{"compound": "monoclinic Al4Ni3", "space_group": "C2/m", "system": "(001)-oriented surface, film 13.7 angstroms in thickness", "method": "PBE", "E_vac − E_F [eV]": 4.4}
{"compound": "CdSnSb2", "space_group": "P3m1", "system": "(11-20) surface, 9.2 Å film", "method": "PBEsol", "electron affinity χ [eV]": 4.3}
{"compound": "cubic AgLi4Na3S4", "space_group": "P-43m", "method": "PBE", "longitudinal wave velocity of the polycrystalline aggregate [km s⁻¹]": 4.845, "polycrystalline shear wave velocity [km s⁻¹]": 2.389, "θ_D^el [K]": 297.1}
{"compound": "rhombohedral K2P3Pb", "space_group": "R-3m", "method": "WC", "remark": "doubtful: it includes the strain energy of another functional's geometry", "formation energy [eV per atom]": 0.0}
{"compound": "PtPdSi2", "space_group": "P21/m", "system": "(001) surface, 12.1 Å film", "method": "PBE", "specific surface energy [J/m^2]": 1.5}
{"compound": "orthorhombic SSe3W2", "space_group": "Pmn21", "system": "neutral W vacancy (next to 3 S and 3 Se), 24-atom supercell, elemental reference states", "method": "PET-MAD-S 1.6+D3(BJ) (machine-learned potential)", "formation energy [eV]": 4.7}
{"compound": "α-SnO", "space_group": "P4/nmm", "system": "sheet, 1 layer", "method": "PBE+D3(BJ)", "calculated bandgap [eV]": 3.0, "measured": "SnO (P4/nmm): optical gap = 4.2 eV (nanostructure, 1 layer, electron energy-loss onset)"}
{"compound": "Cd3Hg3S3TeSe2", "space_group": "P31m", "system": "(10-10) surface, 12.8 Å film", "method": "PBEsol", "electron affinity χ [eV]": 4.8}
{"compound": "monoclinic BiBr3 (bismuth bromide)", "space_group": "C2/m", "method": "GLLB-SC", "electron band mass [m0]": 0.73}
{"compound": "Sn3SSe5", "space_group": "P31m", "method": "LDA", "remark": "doubtful: it includes the strain energy of another functional's geometry", "formation energy [eV per atom]": -0.4}
{"compound": "gamma-NOTa", "system": "(001)-oriented surface, film 19.2 angstroms in thickness", "method": "PBE", "electron affinity χ [eV]": 4.3}
{"compound": "monoclinic Cu3Ni2", "space_group": "C2/m", "system": "(001)-oriented surface, film 4.0 angstroms in thickness", "method": "PBE", "mean nearest-neighbour (NN) spacing [Å]": 2.444, "slab thickness between the outermost nuclei [Å]": 2.893, "shortest interatomic contact [Å]": 2.438}
{"compound": "beta-AlGaO3", "space_group": "C2/m", "system": "(100)-oriented surface, film 17.7 angstroms in thickness", "method": "HSE06@PBE", "electron affinity χ [eV]": 3.4}
{"compound": "monoclinic Al9Rh2", "space_group": "P21/c", "system": "(001)-oriented surface, film 8.6 angstroms in thickness", "method": "PBEsol", "DOS near E_F (about ±0.2 eV) [states/eV per atom]": 0.392}
{"compound": "NbSb2O7F", "space_group": "Cmmm", "method": "PBE", "remark": "doubtful: the cell and its end members may not have kept one structure", "energy relative to the composition-weighted average of Sb3O7F and Nb3O7F in their Cmmm forms [meV atom⁻¹]": 66.67}
{"compound": "ZnTe", "space_group": "P6422", "system": "(11-20) surface, 7.8 Å film", "method": "PBEsol", "electron affinity χ [eV]": 3.8, "measured": "ZnTe (cubic, F-43m): electron affinity = 3.5 eV"}